crystal & space group & system & theory & remark & result & observed \\
\hline
rutile HfO2 & P42/mnm & (001) surface, 9.6 Å film & HSE06@PBE & - & electron affinity 1.69 eV & HfO2 (phase not stated): electron affinity 2.5 eV \\
orthorhombic ScCuZrSe₄ & Imma & Y_Sc defect, 1 in every 4 substituted & r2SCAN+D3(BJ)-ATM & - & substitution energy -0.31 eV & - \\
rhombohedral YScAsTe & R3m & (112̄0)-oriented surface, 10.0 Å thin film & DFT (r2SCAN) & - & surface energy 1.04 J/m2 & - \\
hexagonal Zr₂Ga & P6₃/mmc & - & hybrid DFT (HSE06) & doubtful: it includes the strain energy of another functional's geometry & formation energy -0.49 eV/atom & Zr2Ga (I4/mcm): formation enthalpy -160.2 kJ/mol (powder, high-temperature direct synthesis calorimetry) \\
tetragonal MgLa₂Rh₄Si₃ & P4̄m2 & Laᵢ⁰ defect, 30-atom cell, μ_i = μ_i(pure element) & DFT (PBEsol) & - & formation energy 3.43 eV & - \\
cubic Ca₂PdAu & Fm3̄m & (110)-oriented surface, 10.0 Å thin film & BEEF-vdW & - & density of states within about 0.2 eV of the Fermi level 0.441 states/eV per atom & - \\
orthorhombic Cd₂₅Fe₂S₂₇ & Imm2 & short dopant–dopant distance & DFT (r2SCAN) & doubtful: the moment doesn't fit the electron count, so bands are partly filled on this k-mesh & net spin moment of the cell 8.748 μB; largest spin moment on one atom 3.687 μB & - \\
tetragonal Ti₂IrRhNi₂Al₂ & P4̄m2 & - & r2SCAN+SOC & - & density of states within about 0.4 eV of the Fermi level 0.758 states/eV per atom & - \\